Calculated properties

## B2 MnZn (Pm-3m), +0.8% biaxial strain in the (001) plane
r²SCAN results
electronic DOS in a window of about ±0.4 eV centered on the Fermi energy: 0.392 states/eV per atom
highest spin magnetic moment among all atomic sites: 3.827 μ_B
ΔE vs. the undeformed cell: 0.087 meV atom⁻¹
average in-plane stress (tensile positive): 0.208 GPa
experiment: unstrained Mn0.50Zn0.50 (alloy, β1, CsCl type, Pm-3m): ordered moment = 3.4 μB (for Mn, canted, total Mn moment, neutron diffraction)

## cubic perovskite rubidium cadmium chloride
r2SCAN+rVV10 results
K0: 38 GPa

## NiWO4 (P2/c)
r²SCAN results
remark: doubtful
harmonic average of the effective mass of holes over crystal directions: 2.293 m₀

## SnCdSeTe (Pmm2)
PET-OMat-S (machine-learned potential) results
heat of formation: -0.31 eV atom⁻¹

## GeSb₂SeTe₃, free-standing 2D crystal
PET-OMAD-S (machine-learned potential) results
lowest zone-center optical phonon frequency (negative if imaginary): 38.89 1/cm

## ordered Sc₀.₅Ga₀.₅N (No. 166), +1% biaxial strain in the (0001) plane
GW (G₀W₀@PBE) results
calculated lowest direct bandgap: 3.841 eV

## intermetallic BaMn₂Bi₂ (No. 139)
GGA-PBE results
remark: not the ground state
electronic DOS in a window of about ±0.2 eV centered on the Fermi energy: 0.927 states/eV per atom
spin polarization near the Fermi level: -45.23 %
highest spin magnetic moment among all atomic sites: 3.555 μ_B
experiment: ordered moment = 3.83 μB (ThCr2Si2-type, single crystal, for Mn, 4 K, single-crystal neutron diffraction)

## TaWSe4 (P-6m2)
DFT-LDA results
atomic volume: 20.1 Å³/atom